Simulation summary

Ba2ZnIn (Fm-3m) by hybrid DFT (HSE06) -> density of states within about 0.2 eV of the Fermi energy 0.744 states/eV per atom, avg. Fermi velocity v_F 4.927 10⁵ m/s
LiBS2 (I-42d) by PET-OMat-S+D3(BJ) (machine-learned potential) -> volume per atom 14.2 Å³/atom
In2GaAl3As6 (P31m) by DFT (PBEsol) -> E_form -0.32 eV/atom
LaAu2Zn2B (P4/mmm) by LAK -> density of states within about 0.2 eV of the Fermi energy 0.604 states/eV per atom
Ba4As5P7 (P1) by DD-RSH-CAM+SOC -> theoretical bandgap 1.85 eV
Li2TlSbO4 (I-42m), on the lattice of Li2TlAsO4 by DFT (PBEsol) (remark: without LO-TO splitting) -> top zone-centre optical mode 688 cm⁻¹
PbV2O6 (P-31m) by SOGGA -> E_form -2.08 eV/atom; vs experimental value: PbV2O6 (Pnma): formation enthalpy = -1842 kJ/mol (room-temperature solution calorimetry)
Ag2ZnPbS4 (I-42m), at 3 GPa by DFT (r2SCAN) (remark: without LO-TO splitting) -> top zone-centre optical mode 318 cm⁻¹
CsNaTe (P-6m2) by SCAN -> volume per atom 42.9 Å³/atom
ZrVAl2 (I4/mmm), on the lattice of TiVAl2 by hybrid DFT (HSE06) -> lowest zone-center optical phonon frequency (negative if imaginary) 48.73 cm⁻¹
Hf2TaNbGe2 (P-4m2) by hybrid DFT (HSE06) (remark: without LO-TO splitting) -> top zone-centre optical mode 284 cm⁻¹
Mg2SnSiN4 (I-42m) by hybrid DFT (HSE06) -> theoretical minimum direct energy gap 3.181 eV
RuRh4Al5 (P4/mmm) by DFT (r2SCAN) -> density of states within about 0.2 eV of the Fermi energy 0.221 states/eV per atom
LiSrSb (P4/nmm) by r2SCAN+SOC -> theoretical bandgap 0.89 eV
zinc-blende InN, +1.2% uniaxial strain along [111] by DFT (r2SCAN) -> a-axis lattice constant 5.015 Å, density 6.787 g cm⁻³, average nearest-neighbor distance 2.170 Å, minimum distance from In to its nearest neighbors 2.170 Å, maximum first-shell In–neighbour separation r_max 2.177 Å, average transverse strain -0.293 %; vs experimental value: unstrained InN (3C, F-43m): a = 4.98 Å (298 K); unstrained InN (cubic, F-43m): density = 6.97 g/cm³ (X-ray)
SnSi7C8 (F-43m) by DFT (PBEsol) -> K_0 207 GPa